* TlGaSeTe, sheet: PBE+D3(BJ) (remark: doubtful) work function 4.7 eV
* trigonal Au<sub>5</sub>CuSn<sub>6</sub> intermetallic (P-3m1, no. 164), (10-10) slab, 11.2 Å slab: vdW-DF-C09 work function 4.3 eV
* rhombohedral ThPb intermetallic (R-3m, no. 166), (11-20) slab, 8.7 Å slab: DFT-r2SCAN work function 3.2 eV
* trigonal PtSeTe (P3m1, no. 156), (11-20) slab, 7.9 Å slab: DFT-PBEsol work function 5.0 eV
* thorium monoantimonide (ThSb), (001) surface slab, thickness ~13 Å, Bi replacing the outermost Sb atoms: DFT-PBEsol work function 3.8 eV
* Hf2CN (P-3m1), (10-10) surface, 8.2 Å film: DFT-PBE work function 3.3 eV
* MgZn2-type Os<sub>2</sub>Sc, (10-10) slab, 13.4 Å slab: DFT-r2SCAN work function 3.6 eV
* monoclinic GeSiTi (C2/m, no. 12), (100) slab, 13.7 Å slab: DFT-PBEsol work function 4.3 eV
* nickel monosilicide (NiSi), (001) surface slab, thickness ~11 Å, Pt replacing the outermost Ni atoms: DFT-PBEsol work function 4.6 eV
* CoGeNiSi<sub>3</sub>, (11-20) surface slab, thickness ~8 Å, Ir replacing the outermost Co atoms: DFT-r2SCAN work function 5.0 eV
* rhombohedral COSc<sub>2</sub> (R-3m, no. 166), (10-10) slab, 5.6 Å slab: DFT-r2SCAN work function 3.8 eV
* fcc titanium, (111) slab, 9.5 Å slab: vdW-DF-cx work function 4.6 eV [experimental value: Ti (P63/mmc): work function = 4.17 eV (photoelectric)]
* aluminum arsenide (AlAs), (001) surface slab, thickness ~8 Å, Sb replacing the outermost Al atoms: DFT-PBE work function 4.4 eV
* CrB-type strontium monosilicide (Cmcm, no. 63), (001) slab, 12.2 Å slab: DFT-PBE work function 2.9 eV
* L21 Mn<sub>2</sub>SiV, (110) slab, 5.9 Å slab: DFT-PBE (remark: doubtful) work function 4.5 eV
* rhombohedral Cd<sub>2</sub>SSe (R-3m, no. 166), (11-20) slab, 5.9 Å slab: DFT-PBEsol work function 5.0 eV
* tetragonal CoNiSi<sub>4</sub> (cobalt nickel silicide) (P4/nmm, no. 129), (100) slab, 7.6 Å slab: DFT-PBE work function 4.9 eV
* gold (Au), (311) surface slab, thickness ~9 Å, Pt replacing the outermost Au atoms: DFT-PBEsol work function 5.5 eV
* ε-Cu3Sn (Pmmn), (100) surface, 4.3 Å film: DFT (LDA) work function 4.9 eV
* L21 AlNbRu<sub>2</sub>, (110) slab, 8.6 Å slab: DFT-PBEsol work function 4.6 eV
* monoclinic NiCu<sub>4</sub> intermetallic (C2/m, no. 12), (100) slab, 7.1 Å slab: DFT-r2SCAN work function 4.6 eV
* orthorhombic MgCdZn<sub>2</sub>O<sub>4</sub> (magnesium cadmium zinc oxide) (Amm2, no. 38), (010) slab, 8.0 Å slab: PBE+D4 work function 5.0 eV
* rhombohedral carbon (C) (R-3m, no. 166), isolated sheet, 2-layer-thick film: DFT (LDA) work function 4.6 eV [experimental value: C (P63/mmc): work function = 4.8 eV (film, 7 layers, Kelvin probe force microscopy in ultra-high vacuum)]
* MgIr2Si (Fm-3m), (110) surface, 4.2 Å film: DFT-PBEsol work function 4.5 eV